1. Ca4MnN4 (#2): r²SCAN shifted to the HSE06 gap refractive index at 589 nm in a direction 54° from the b axis 2.64, n(589 nm) at 34° from c 3.10, refractive index at 589 nm in a direction 56° from the b axis 3.31
2. yttrium tantalate (#36): r²SCAN shifted to the HSE06 gap refractive index at 589 nm for light polarized along a 2.09, refractive index n along [010] at λ = 589 nm 2.09, refractive index nc at 589 nm 2.06
3. C8H20N22O6 (#2): r²SCAN+rVV10 shifted to the HSE06 gap principal refractive index at 589 nm (24° from a) 1.64, n(589 nm) at 50° from c 1.74, refractive index at 589 nm in a direction 36° from the b axis 2.03
4. Ca2AgSbSe4 (#10): r²SCAN+rVV10 shifted to the HSE06 gap n(589 nm) for E ⊥ bc 3.44, refractive index n along [010] at λ = 589 nm 3.60, refractive index nc at 589 nm 3.71
5. Cu3Ti(PO4)4 (Pm): r²SCAN shifted to the HSE06 gap n(589 nm) at 35° from c 1.64, principal refractive index at 589 nm (33° from a) 2.04, refractive index n along [010] at λ = 589 nm 2.93
6. RbCaAsO4 (#63): r²SCAN shifted to the HSE06 gap refractive index at 589 nm for light polarized along a 1.69, refractive index n along [010] at λ = 589 nm 1.73, refractive index nc at 589 nm 1.69
7. BaPaZnP3 (P21/m): r²SCAN+rVV10 shifted to the HSE06 gap n(589 nm) at 26° from c 3.53, refractive index n along [010] at λ = 589 nm 4.53, principal refractive index at 589 nm (41° from a) 4.41
8. otavite (CdCO3) (R-3c): r²SCAN shifted to the HSE06 gap n(E ⊥ c) at 589 nm 1.83, refractive index nc at 589 nm 1.63 [expt.: refractive index 1.828 (calcite type, at 589 nm, in the basal plane), refractive index 1.605 (at 589 nm, along c, tabulated mineral optical data)]
9. Lu5Re2O12 (#12): r²SCAN shifted to the HSE06 gap n(589 nm) at 7° from c 2.17, index of refraction at 589 nm approximately perpendicular to the bc-plane 2.37, refractive index n along [010] at λ = 589 nm 3.98
10. RbFeSbF6 (#1): r²SCAN+U shifted to the HSE06 gap principal refractive index at 589 nm (25° from a) 1.55, refractive index at 589 nm in a direction 49° from the b axis 1.61, n(589 nm) at 13° from c 1.63
11. Ra3Mo2O6N2 (#166): r²SCAN shifted to the HSE06 gap n(E ⊥ c) at 589 nm 2.02, refractive index nc at 589 nm 2.26
12. 6H-rubidium manganese trichloride: r²SCAN+U+rVV10 shifted to the HSE06 gap n(E ⊥ c) at 589 nm 1.76, refractive index nc at 589 nm 1.77 [expt.: refractive index 1.6923 (hexagonal, at 579.1 nm, in the basal plane), refractive index 1.7005 (hexagonal, at 643.3 nm, along c)]
13. Rb2U3O8(IO3)4 (P-1): r²SCAN shifted to the HSE06 gap + spin-orbit coupling n (λ = 589 nm, E nearly ⊥ ab) 1.84, refractive index at 589 nm in a direction 28° from the b axis 1.97, principal refractive index at 589 nm (30° from a) 2.00
14. CsGaHP3O10 (P2/c): r²SCAN shifted to the HSE06 gap n(589 nm) at 46° from c 1.55, refractive index n along [010] at λ = 589 nm 1.56, principal refractive index at 589 nm (19° from a) 1.58
15. AgAuC4S4O12F12 (#15): r²SCAN+rVV10 shifted to the HSE06 gap n(589 nm) at 19° from c 1.57, principal refractive index at 589 nm (31° from a) 1.71, refractive index n along [010] at λ = 589 nm 1.72
16. monazite-type BiPO4 (P21/c): r²SCAN shifted to the HSE06 gap + spin-orbit coupling n (λ = 589 nm, E nearly ⊥ ab) 2.08, refractive index n along [010] at λ = 589 nm 2.09, principal refractive index at 589 nm (5° from a) 2.13
17. Sr6YSc(BO3)6 (#148): r²SCAN shifted to the HSE06 gap n(E ⊥ c) at 589 nm 1.73, refractive index nc at 589 nm 1.74
18. AlSeI (#29): r²SCAN+rVV10 shifted to the HSE06 gap refractive index at 589 nm for light polarized along a 2.20, refractive index n along [010] at λ = 589 nm 2.30, refractive index nc at 589 nm 2.25
19. V4O7F5 (#1): r²SCAN+U shifted to the HSE06 gap refractive index at 589 nm in a direction 43° from the b axis 1.76, principal refractive index at 589 nm (39° from a) 2.25, n(589 nm) at 33° from c 2.91
20. Ba5Hf4S13 (#139): r²SCAN+rVV10 shifted to the HSE06 gap n(E ⊥ c) at 589 nm 3.04, refractive index nc at 589 nm 3.01
21. RbRhF5 (Imma): r²SCAN shifted to the HSE06 gap refractive index at 589 nm for light polarized along a 1.69, refractive index n along [010] at λ = 589 nm 1.69, refractive index nc at 589 nm 1.70
22. LaZnPO (#129): r²SCAN shifted to the HSE06 gap n(E ⊥ c) at 589 nm 3.17, refractive index nc at 589 nm 2.89
23. CaBiO2Cl (#11): r²SCAN shifted to the HSE06 gap index of refraction at 589 nm approximately perpendicular to the bc-plane 1.94, refractive index n along [010] at λ = 589 nm 2.03, n(589 nm) at 3° from c 2.04
24. La3Si2O8F (C2/c): r²SCAN shifted to the HSE06 gap index of refraction at 589 nm approximately perpendicular to the bc-plane 1.78, refractive index n along [010] at λ = 589 nm 1.80, n(589 nm) at 5° from c 1.81